First-principles data

HSEsol predicts that Fe4Pt in I4/m has a near-Fermi-level density of states (DOS, window half-width ≈ 0.4 eV) of 0.343 states/eV per atom, a spin polarization ratio near the Fermi energy of -36.57 % and a largest on-site spin moment of 3.147 Bohr magnetons.

DFT (r2SCAN) predicts that a (100)-oriented Ru2CoNiAl4 surface in I4/mmm (10.4 Å thick layer) has a near-Fermi-level density of states (DOS, window half-width ≈ 0.2 eV) of 0.581 states/eV per atom.

hybrid DFT (HSE06) predicts that Au3InSbBi in P21/m has a near-Fermi-level density of states (DOS, window half-width ≈ 0.4 eV) of 0.368 states/eV per atom.

DFT (PBEsol) predicts that Co2Ni3Cu2Al7 in Amm2 has an atomic volume of 11.9 Å³ per atom.

DFT (PBEsol) gives a Mo_Ti center (8-fold site) in Ti5Rh3 in P63/mcm (substitution level 1/20) an energy of substitution of 0.74 eV.

PET-OMAD-S (machine-learned potential) gives a neutral Sb_i center in FeNiSb6 in C2/m (32-atom supercell, referenced to the pure elements) a formation enthalpy of 0.86 eV.

v2-sregTM gives Sr2CaAu in Pnma a near-Fermi-level density of states (DOS, window half-width ≈ 0.4 eV) of 0.945 states/eV per atom.

DFT (r2SCAN) gives a Cd_Ag center (5-fold site) in BaAg3Sn in I4mm (substitution level 1/15) (remark: doubtful: the average over energy may be far from the value at the Fermi level itself, and can even change the other way) a near-Fermi-level density of states (DOS, window half-width ≈ 0.4 eV) of 0.386 states/eV per atom.

MGGAC predicts that AsSeCl in P21/m has a calculated direct band gap of 1.338 eV.

rVV10 predicts that a neutral Se vacancy (site 4 of 4) in Hf2ZrSnSe8 in P2/m (24-atom cell, from the pure elements) has a formation enthalpy of 3.57 eV.

r2SCAN+rVV10 gives a (001)-oriented ScCo4Sn2Ge4 surface in I-42m (4.1 Å thick layer) an E_vac − EF of 5.02 eV.

DFT (r2SCAN) gives an Al_Zn center in Y2Rh2Zn in Immm (x_Al = 25%) a near-Fermi-level density of states (DOS, window half-width ≈ 0.4 eV) of 0.485 states/eV per atom.

DFT (r2SCAN) gives Pb substituting for Mg in Mg2Si in Fm-3m (1 in 16) an a of 6.385 Å, a mean distance between the dopant and its 4 nearest neighbours of 2.860 Å and a relative change in mean atomic volume of 2.759 %.

DFT (r2SCAN) gives a Cu_Mg center (next to 1 Mg, 3 Ru and 12 Zn) in Mg3RuZn8 in P3m1 (substitution level 1/9) an energy of substitution of 1.04 eV.

DFT (PBEsol) predicts that B1 cerium antimonide has an a of 6.264 Å. In experiments on CeSb (Fm-3m), a = 6.408 Å.

DFT (r2SCAN) gives the (010) surface of RhCu5 in C2/m (5.4 Å film) a calculated Eg of 0.00 eV.

SG4 predicts that a (100)-oriented InBiS2 surface in P21/m (12.5 Å thick layer) (remark: doubtful) has an E_vac − EF of 4.39 eV.

hybrid DFT (HSE06) predicts that Cu4Hg2SnGeS8 in Amm2 (remark: doubtful: it includes the strain energy of another functional's geometry) has an energy of mixing ΔE_mix (reference states: Cu2HgSnS4 and Cu2HgGeS4, both in space group I-42m) of 4.189 meV/atom.

DFT-LDA predicts that TcBr3 in Pmmn has a near-Fermi-level density of states (DOS, window half-width ≈ 0.4 eV) of 0.923 states/eV per atom.

DFT (PBEsol) gives Co2Cu2Ag3Al in P4mm a near-Fermi-level density of states (DOS, window half-width ≈ 0.4 eV) of 0.778 states/eV per atom and a largest on-site spin moment of 1.610 Bohr magnetons.

DFT (r2SCAN) gives a Nb_Ru center in Sr3CoRuO6 in R-3c (substitution level 1/4) an a of 9.676 Å, a lattice constant c of 11.03 Å, a mean distance between the dopant and its 6 nearest neighbours of 1.993 Å and a relative change in mean atomic volume of 1.345 %.

DFT (r2SCAN) gives a (11-20)-oriented Ti2Ru3Sb2 surface in R3m (10.9 Å thick layer) an EA of 4.01 eV.

hybrid DFT (HSE06) gives Si4PN3 in C2/m an atomic volume of 14.1 Å³ per atom.

MGGAC gives a (100)-oriented YFe2BSi surface in I4mm (7.4 Å thick layer) a net spin moment of 0.82 μB/atom.

optB88-vdW gives PtAuAgZn in P4mm a calculated Eg of 0.00 eV.

hybrid DFT (HSE06) gives the (010) surface of Ag2TeS3 in Cc (11.4 Å film) a calculated Eg of 2.52 eV.

DFT (PBEsol) predicts that MoSiC2 in R3m has an atomic volume of 11.5 Å³ per atom.

DFT (PBEsol) gives the (100) surface of MnGaAl2 in I4/mmm (3.7 Å film) a near-Fermi-level density of states (DOS, window half-width ≈ 0.2 eV) of 0.730 states/eV per atom, a spin polarization ratio near the Fermi energy of -46.52 % and a largest on-site spin moment of 1.010 Bohr magnetons.

optB86b-vdW gives an Ag_Si center in stannite-type Cu2HgSiTe4 (substitution level 1/5) (remark: doubtful: it includes the strain energy of another functional's geometry) an energy of substitution of 0.71 eV.

PBEsol+D3 predicts that a (010)-oriented BaCF surface in C2/m (4.3 Å thick layer) has a calculated Eg of 3.20 eV.

HSE06+D3 predicts that NbI3Br in C2/m has an atomic volume of 35.8 Å³ per atom.

DFT (r2SCAN) gives a neutral V_Mn center in manganese dioxide in Fd-3m (simulation box of 24 atoms) (remark: not the ground state) an average outward breathing displacement of the defect's nearest neighbours of 0.193 Å and a largest host-atom relaxation distance of 0.326 Å.